First-principles data

r2SCAN+rVV10 predicts that Sb3SI4Cl3 (P3m1, No. 156) has a volume of 35.5 Å³ per atom.

r2SCAN+rVV10 predicts that Cs2HgHfCl6 (R-3m) has a volume of 38.9 Å³ per atom.

r2SCAN+rVV10 predicts that HfSiSe (P4/nmm) has a volume of 18.0 Å³ per atom. As measured, HfSiSe (P4/nmm) has a volume of 18.27 Å³/atom (diffraction).

r2SCAN+rVV10 gives Nb3PoI7 (P3m1, No. 156) a volume of 32.7 Å³ per atom.

r2SCAN+rVV10 gives Zr5Se8 (Cm) a volume of 23.6 Å³ per atom.

DFT (r2SCAN) predicts that a chemically disordered alloy of MnCoSi1−xGex (x = 0.75) (Pnma, No. 62) has a volume of 12.7 Å³ per atom.

DFT (r2SCAN) predicts that Ir7Mg4As6 (Im-3m, No. 229) has a volume of 15.7 Å³ per atom. In the lab, it shows a volume of 15.53 Å³/atom (diffraction).

DFT (r2SCAN) gives a random alloy of Cu2ZnSi0.5Ge0.5S4 (Pmn21) a volume of 18.2 Å³ per atom.